At the hybrid DFT (HSE06) level, MgCaO2 [No. 129] shows an average volume per atom of 13 Å³/atom.

At the mBEEF level, MoRu3Cu2 [P4/mmm] shows an average volume per atom of 13 Å³/atom.

At the DFT-LDA level, SrBi2O4 [C2/m] shows an average volume per atom of 17 Å³/atom.

According to DFT (PBEsol), tetragonal zircon VBiO4 has an average volume per atom of 14 Å³/atom. When VBiO4 (I41/amd) is measured, the volume is 14.63 Å³/atom (diffraction).

According to MACE-MPA-0 (machine-learned potential), AuNiSb [F-43m] has an average volume per atom of 19 Å³/atom.

According to MACE-MPA-0 (machine-learned potential), CoGe [No. 191] has an average volume per atom of 14 Å³/atom.

At the rVV10 level, Ga2ZnAgSr [No. 119] shows an average volume per atom of 22 Å³/atom.

At the r2SCAN+SOC level, Pd9Mg2Zn [P-3m1] shows an average volume per atom of 15 Å³/atom.

At the GFN1-xTB (tight binding) level, AlGa3PAs3 [No. 25] (under biaxial strain of +1.5% in the (001) plane) shows an average volume per atom of 23 Å³/atom.

According to DFT-LDA, Cu4Si [No. 87] (ε_[001] = +2.25%, uniaxial) has an average volume per atom of 11 Å³/atom.

According to r2SCAN+D3(BJ), SrAs3 [C2/m] has an average volume per atom of 25 Å³/atom.

At the DFT (r2SCAN) level, Au2Ru3OsSc6 [No. 107] shows an average volume per atom of 17 Å³/atom.

According to DFT (PBEsol), Cd3BeS4 [No. 121] has an average volume per atom of 21 Å³/atom.

According to BEEF-vdW, L12 Fe3Pt [Pm-3m] has an average volume per atom of 13 Å³/atom. Experimentally, it has a volume of 12.97 Å³/atom (diffraction).

At the DFT (r2SCAN) level, CaSr2 [No. 166] shows an average volume per atom of 52 Å³/atom.

According to DFT (PBEsol), ScZrRuFe [F-43m] (-0.75% biaxial strain in the (001) plane) has an average volume per atom of 15 Å³/atom.